First-principles data

HSE06 run on Zr3TiO8 [I-42m] finished: computed band gap = 5.02 eV
r2SCAN run on B1 Fe1 Ni1 [Ima2] finished: computed band gap = 0.00 eV
PBE0@PBE run on zinc-blende CdTe finished: computed band gap = 1.97 eV; vs experiment: band gap 1.5 eV (zinc blende)
r2SCAN run on alpha-Bi2Se3 finished: computed band gap = 0.39 eV; vs experiment: band gap 0.22 eV (rhombohedral tetradymite, 10 K, luminescence)